First-principles data

According to EAM (force field), a (100)-oriented orthorhombic CoPtNi surface (#44) (4.0 Å film) has a surface formation energy of 2.7 J/m^2. According to optB86b-vdW, the (001) surface of Sr2CuO3 (Immm) (12.5 Å film) (remark: doubtful) has an electronic density of states near the Fermi level (within about 0.2 eV) of 0.114 states/eV per atom. According to GGA-PBEsol, monoclinic In2Al3GaAs6 (#5) has an E_form of -0.3 eV per atom. At the r²SCAN level, trigonal ZrCr3Al2C2 (#156) shows an electronic density of states near the Fermi level (within about 0.4 eV) of 0.660 states/eV per atom. According to GGA-PBEsol, a neutral silicon vacancy (site 1 of 4) in trigonal ordered Sn0.2Si0.8C (#156) (30-atom cell) (remark: doubtful: the moment doesn't fit the electron count, so bands are partly filled on this k-mesh) has a total spin magnetic moment of the cell of 1.002 μ_B and a largest on-site spin moment of 0.271 μ_B. According to r²SCAN, a (001)-oriented rutile titania surface (5.8 Å film) has an IP of 7.1 eV. When it is measured, the ionisation energy is 7.57 eV (single crystal, (001) face, UPS work function plus XPS valence-band edge). According to PET-OMat-S (machine-learned potential), PdPt2Au2Ag (Amm2) has an atomic volume of 17 Å³/atom. At the GGA-PBE level, a (11-20)-oriented rhombohedral ordered Li2S0.5Se0.5 surface (#166) (10.4 Å film) shows an average nearest-neighbour interatomic distance of 2.460 Å, a slab thickness between the outermost nuclei of 8.491 Å and a minimum interatomic distance of 2.380 Å.